orthorhombic Ca$_{3}$SiO in Imma
functional: r²SCAN
cell parameter a: 6.636 Å
unit-cell parameter b: 9.387 Å
lattice parameter c: 6.658 Å
experimental value: a = 6.668, b = 9.43, c = 6.668 Å (single crystal, 295 K, single-crystal XRD, on the paper's own axes)

ZrMn2Pd9 in P4/mmm, Zn substituting for Pd (site 4 of 4), 1 in 18
functional: GGA-PBEsol
cell parameter a: 3.882 Å
lattice parameter c: 11.75 Å
average distance from the dopant site to its 12 nearest neighbors: 2.766 Å
relative change in volume per atom: -0.063 %

trigonal Ti$_{2}$SiMoC$_{4}$ in P3m1, Sb on the Si site (Sb$_{\mathrm{Si}}$) (site 1 of 2), 1/6 substitution
functional: r²SCAN
cell parameter a: 3.248 Å
lattice parameter c: 21.93 Å
average distance from the dopant site to its 4 nearest neighbors: 2.167 Å
relative change in volume per atom: 1.609 %

orthorhombic Hf$_{2}$MoPtSi$_{2}$ in Pmn2$_{1}$
functional: r²SCAN
cell parameter a: 3.722 Å
unit-cell parameter b: 6.738 Å
lattice parameter c: 7.818 Å
mass per unit volume: 11.93 g/cm3
average nearest-neighbor distance: 2.563 Å
min. internuclear distance: 2.448 Å

tetragonal terbium dialuminide in I4$_{1}$/amd
functional: GGA-PBEsol
cell parameter a: 5.503 Å
lattice parameter c: 7.784 Å
mass per unit volume: 5.999 g/cm3
average nearest-neighbor distance: 2.910 Å
mean separation ⟨d⟩ between terbium and its 16 closest neighbors: 3.262 Å
experimental value: TbAl2 (Fd-3m): density 5.807 g/cm³ (X-ray density)

Au2ZnAt4 in P-42m, Al substituting for Zn, 1 in 4
functional: r²SCAN
cell parameter a: 6.649 Å
lattice parameter c: 6.172 Å
average distance from the dopant site to its 4 nearest neighbors: 2.696 Å
relative change in volume per atom: 2.299 %

Th3As4 in I-43d, Ge substituting for As, 1 in 16
functional: r²SCAN
cell parameter a: 8.905 Å
average distance from the dopant site to its 9 nearest neighbors: 3.164 Å
relative change in volume per atom: 0.013 %

trigonal silver indium diselenide in P3m1
functional: r²SCAN
cell parameter a: 4.316 Å
lattice parameter c: 7.040 Å
mass per unit volume: 5.566 g/cm3
average nearest-neighbor distance: 2.584 Å
min. internuclear distance: 2.517 Å
experimental value: AgInSe2 (chalcopyrite, I-42d): density 5.81 g/cm³ (X-ray)

hexagonal Ta$_{2}$V$_{3}$Rh in P6$_{3}$/mmc, Ti on the Ta site (Ti$_{\mathrm{Ta}}$), 1/12 substitution
functional: r²SCAN
cell parameter a: 4.984 Å
lattice parameter c: 8.339 Å
average distance from the dopant site to its 16 nearest neighbors: 2.973 Å
relative change in volume per atom: -0.133 %

trigonal Nb$_{2}$W$_{2}$MoC$_{5}$ in P3m1
functional: r²SCAN
cell parameter a: 2.964 Å
lattice parameter c: 14.27 Å

cubic TiFeIrIn in F$\bar{4}$3m, Ni on the Ir site (Ni$_{\mathrm{Ir}}$), 1/8 substitution
functional: GGA-PBEsol
cell parameter a: 6.130 Å
average distance from the dopant site to its 8 nearest neighbors: 2.611 Å
relative change in volume per atom: -0.741 %

fct CoPt, As on the Co site (As$_{\mathrm{Co}}$), 1/16 substitution
functional: r²SCAN
cell parameter a: 2.695 Å
lattice parameter c: 3.726 Å
average distance from the dopant site to its 12 nearest neighbors: 2.722 Å
relative change in volume per atom: 1.394 %

monoclinic SnGe$_{2}$SiO$_{8}$ in P2/m, Sb on the Ge site (Sb$_{\mathrm{Ge}}$), 1/8 substitution
functional: r²SCAN
cell parameter a: 4.446 Å
unit-cell parameter b: 2.943 Å
lattice parameter c: 9.030 Å
average distance from the dopant site to its 6 nearest neighbors: 2.003 Å
relative change in volume per atom: 2.836 %

SbSeCl in P63mc, Br substituting for Se, 1 in 18
functional: r2SCAN+D3(BJ)
cell parameter a: 4.034 Å
lattice parameter c: 12.15 Å
average distance from the dopant site to its 3 nearest neighbors: 3.030 Å
relative change in volume per atom: 1.717 %

L12 TaIr$_{3}$ in Pm$\bar{3}$m, W on the Ta site (W$_{\mathrm{Ta}}$), 1/8 substitution
functional: r²SCAN
cell parameter a: 3.901 Å
average distance from the dopant site to its 12 nearest neighbors: 2.737 Å
relative change in volume per atom: -0.264 %

tetragonal TiTaIr$_{2}$ in P4/mmm
functional: r²SCAN
cell parameter a: 2.919 Å
lattice parameter c: 7.194 Å

monoclinic MgYRh$_{2}$Sn$_{2}$ in C2/m
functional: r²SCAN
cell parameter a: 7.696 Å
unit-cell parameter b: 4.449 Å
lattice parameter c: 7.036 Å
mass per unit volume: 7.670 g/cm3
average nearest-neighbor distance: 2.758 Å
mean separation ⟨d⟩ between tin and its 4 closest neighbors: 2.669 Å

orthorhombic calcium fluoride in Pnma, Ce on the Ca site (Ce$_{\mathrm{Ca}}$), 1/8 substitution
functional: GGA-PBEsol
cell parameter a: 5.993 Å
unit-cell parameter b: 3.598 Å
lattice parameter c: 7.047 Å
average distance from the dopant site to its 7 nearest neighbors: 2.462 Å
relative change in volume per atom: 3.836 %

antifluorite lithia
functional: GGA-PBEsol
cell parameter a: 4.586 Å
mass per unit volume: 2.058 g/cm3
average nearest-neighbor distance: 1.986 Å
mean separation ⟨d⟩ between oxygen and its 8 closest neighbors: 1.986 Å
experimental value: a = 4.612 Å (diffraction), density 2.02 g/cm³ (cubic, 298 K)

Hf3Zr2C3N2 in Cm, B substituting for C (site 3 of 3), 1 in 9
functional: r²SCAN
cell parameter a: 5.674 Å
unit-cell parameter b: 3.277 Å
lattice parameter c: 13.54 Å
average distance from the dopant site to its 6 nearest neighbors: 2.337 Å
relative change in volume per atom: 0.778 %

trigonal ordered Hg$_{0.5}$Zn$_{0.5}$Se in P3m1, Cd on the Zn site (Cd$_{\mathrm{Zn}}$) (site 4 of 4), 1/12 substitution
functional: r²SCAN
cell parameter a: 4.182 Å
lattice parameter c: 27.71 Å
average distance from the dopant site to its 4 nearest neighbors: 2.660 Å
relative change in volume per atom: 0.963 %

L12 PdCu$_{3}$, Y on the Pd site (Y$_{\mathrm{Pd}}$), 1/8 substitution
functional: r²SCAN
cell parameter a: 3.710 Å
average distance from the dopant site to its 12 nearest neighbors: 2.718 Å
relative change in volume per atom: 3.150 %

MoPtNi4 in F-43m
functional: r²SCAN
cell parameter a: 6.572 Å

Ti2TaRu4Al in R3m, Nb substituting for Ta, 1 in 4
functional: r²SCAN
cell parameter a: 4.342 Å
lattice parameter c: 21.32 Å
average distance from the dopant site to its 8 nearest neighbors: 2.665 Å
relative change in volume per atom: 0.015 %

Ba2AuInO4 in P4/mmm, Cd substituting for In, 1 in 4
functional: r²SCAN
cell parameter a: 4.155 Å
lattice parameter c: 8.611 Å
average distance from the dopant site to its 6 nearest neighbors: 2.210 Å
relative change in volume per atom: 0.713 %

orthorhombic beryllium silicon nitride in Pna2$_{1}$, Se on the Be site (Se$_{\mathrm{Be}}$), with 6.25% selenium
functional: HSE
cell parameter a: 5.005 Å
unit-cell parameter b: 5.797 Å
lattice parameter c: 4.701 Å
average distance from the dopant site to its 4 nearest neighbors: 2.132 Å
relative change in volume per atom: 2.958 %

orthorhombic Y$_{5}$Ni$_{2}$Te in Fmmm, I on the Te site (I$_{\mathrm{Te}}$), 1/4 substitution
functional: GGA-PBEsol
cell parameter a: 10.73 Å
unit-cell parameter b: 10.74 Å
lattice parameter c: 13.14 Å
average distance from the dopant site to its 10 nearest neighbors: 3.280 Å
relative change in volume per atom: 0.526 %

stibnite antimony(III) sulfide, vanadium on the Sb site (3-fold site), 1/16 substitution
functional: r2SCAN+rVV10
cell parameter a: 11.58 Å
unit-cell parameter b: 3.851 Å
lattice parameter c: 10.79 Å
average distance from the dopant site to its 3 nearest neighbors: 2.472 Å
relative change in volume per atom: -2.550 %

ordered Rb0.5K1.5AuP in Pm, Sr substituting for K (site 2 of 3), 1 of 12 replaced
functional: r²SCAN
cell parameter a: 6.131 Å
unit-cell parameter b: 6.168 Å
lattice parameter c: 6.228 Å
average distance from the dopant site to its 15 nearest neighbors: 3.674 Å
relative change in volume per atom: -1.748 %

CsCl-type CoFe, Mo on the Fe site (Mo$_{\mathrm{Fe}}$), 1/16 substitution
functional: GGA-PBEsol
cell parameter a: 2.814 Å
average distance from the dopant site to its 8 nearest neighbors: 2.480 Å
relative change in volume per atom: 1.288 %

SrMoF6 in R-3, O substituting for F, 16.7% O
functional: GGA-PBEsol
cell parameter a: 6.124 Å
lattice parameter c: 14.99 Å
average distance from the dopant site to its nearest neighbor: 1.698 Å
relative change in volume per atom: -1.264 %

tetragonal MgTi$_{2}$Ga$_{2}$ in P4/mbm
functional: r²SCAN
cell parameter a: 6.952 Å
lattice parameter c: 3.483 Å
mass per unit volume: 5.120 g/cm3
average nearest-neighbor distance: 2.578 Å
min. internuclear distance: 2.445 Å